Within r2SCAN, ZnSiSbAs (space group Cc, #9) is found to have a density ρ of 4.96 g/cm^3, a decomposition energy (negative if stable) of 42 meV atom⁻¹ and an E_coh of 3.02 eV per atom.
Mg6SbPN2 (space group P4/mmm, #123) was studied in r2SCAN, where its density ρ equals 3.53 g/cm^3 and its E_coh equals 3.38 eV per atom.
Within r²SCAN, for the best-conducting or the mean polarisation, Li6NiZn2Si3 (space group Imm2, #44) (remark: above a zero of ε1 at 1.60 eV that is too damped to count) is found to have an energy of the lowest-lying plasmon mode for the most conducting or the mean polarization of 15.06 eV.
Within LDA, η-MgZn2 (space group P63/mmc) is found to have a total magnetic moment per atom of 0.00 μ_B/atom.
zinc thiogallate (space group P-42m, #111) was studied in r2SCAN, where its density ρ equals 3.81 g/cm^3 and its decomposition energy (negative if stable) equals 9 meV atom⁻¹. Experimentally, ZnGa2S4 (defect chalcopyrite (uncertain)) has a density of 3.8 g/cm³.
SrAg (space group Pnma, #62) was studied in r²SCAN+rVV10, where its majority-minus-minority spin polarisation of the current equals 0.0 %, its rms group velocity of electrons at the Fermi energy equals 5.14 10⁵ m/s, its lowest plasma frequency ω_p along any direction equals 2.91 eV, its ρλ product equals 22.4 10⁻¹⁶ Ω m², its (ρλ)_min (best transport axis) equals 18.6 10⁻¹⁶ Ω m² and its worst-axis ρλ product equals 30.1 10⁻¹⁶ Ω m².
Ti7InH4 (space group P4/mmm, #123) was studied in PBEsol, where its density ρ equals 5.35 g/cm^3 and its total DOS at the Fermi energy equals 1.03 per eV per atom.
PdSnS (space group R3, #146) was studied in HSE06, where its total magnetic moment per atom equals 0.00 μ_B/atom.
PaO2Br (space group Cmcm, #63) was studied in r²SCAN+rVV10, where its density ρ equals 6.67 g/cm^3, its decomposition energy (negative if stable) equals -41 meV atom⁻¹ and its E_coh equals 6.71 eV per atom.
Within PBEsol, Rh2SiP (space group P21/m, #11) is found to have an average volume per atom of 13.6 Å³ per atom.
CdGaAsS (space group R3m) was studied in r2SCAN, where its density ρ equals 5.02 g/cm^3, its decomposition energy (negative if stable) equals 12 meV atom⁻¹ and its E_coh equals 3.05 eV per atom.
Within r2SCAN, indium monotelluride-II is found to have a density ρ of 6.66 g/cm^3, a decomposition energy (negative if stable) of 90 meV atom⁻¹, an E_coh of 2.72 eV per atom and a total DOS at the Fermi energy of 0.46 per eV per atom. As measured, InTe (tetragonal, I4/mcm) has a density of 6.29 g/cm³.
BiTaOF6 (space group P21, #4) was studied in r2SCAN, where its heat of formation equals -3.04 eV per atom.
Within HSE06, BaMg2BiSb (space group Cmcm, #63) is found to have a calculated bandgap of 0.81 eV.
Within PBEsol, Sc2OsAg2 (space group I4/mmm, #139) is found to have an electrical resistivity at 300 K of 15.0 micro-ohm cm.
RbBaLaTi3O9 (space group Pmn21, #31) was studied in r2SCAN, where its heat of formation equals -3.32 eV per atom.
YNiSi3 (space group Cmmm) was studied in r²SCAN+rVV10, from the optical spectrum, where its free-carrier plasma energy equals 4.21 eV.
Within PBEsol, quasi-harmonic to first order, molybdenum diphosphide (space group P-6m2, #187) is found to have an average linear thermal expansion coefficient at room temperature (PBEsol) of 4.4 10⁻⁶/K, a mean linear CTE (300–1000 K, PBEsol) of 5.1 10⁻⁶/K, an average Grüneisen parameter at room temperature (PBEsol) of 0.86 and a PBEsol temperature derivative of pressure at constant volume at room temperature of 1.83 MPa/K.
dysprosium arsenide (space group Fm-3m, #225) was studied in PBEsol, at 300 K with vibrations, where its finite-temperature volume V at room temperature (DFT-PBEsol, vibrations included) equals 23.77 Å³ per atom. Experimentally, DyAs (Fm-3m) has a volume of 24.14 Å³/atom (diffraction).
Within r²SCAN+rVV10, corundum-type indium(III) sulfide is found to have a total magnetic moment per atom of 0.00 μ_B/atom.
Li3TaS4 (space group C2, #5) was studied in r2SCAN, where its heat of formation equals -1.37 eV per atom.
SrAg2Tl (space group Pmma) was studied in r2SCAN, where its calculated bandgap equals 0.00 eV.
Within r²SCAN+rVV10, BaCdBiP (space group I4/mmm) is found to have a density ρ of 6.97 g/cm^3, an E_coh of 3.15 eV per atom and a total DOS at the Fermi energy of 0.071 per eV per atom.
PdCu4Al2 (space group R-3m) (wavelength: 800, thickness: 10) was studied in PBEsol, where its lowest plasma energy ħω_p over all polarisations equals 7.72 eV, its intermediate-to-maximum principal plasma frequency ratio equals 1, its R at 800 nm equals 94 %, its plasmonic figure of merit −ε′/ε″ at 800 nm equals 6.66, its CIE 1976 lightness (L*) equals 78 and its CIE a* equals 22.